Simulation summary

1. NaAlSi in P4/nmm: r2SCAN+rVV10 cell volume per atom 20 A^3/atom [experiment: volume 21.03 Å³/atom (diffraction)]